DFT results

compound  symmetry  case  method  result  expt.
Zr4GaC2  Cmcm  (130) surface  DFT-r2SCAN  surface energy 1.79 J/m2  -
O$_6$Sr$_2$WZn  #87  -  DFT-HSE06  volume 12.5 Å³/atom  O6Sr2WZn (Fm-3m): volume 12.59 Å³/atom (diffraction)
AgCu₂AsS₄  #31  -  an optimally tuned hybrid (PBE-based, with a spin-orbit correction)  calculated excess of the least direct gap over the band gap, by the optimally tuned hybrid 0.00 eV  -
Ti3P-type Nb$_3$Si  -  (110) surface  r²SCAN+rVV10  work function 3.74 eV  -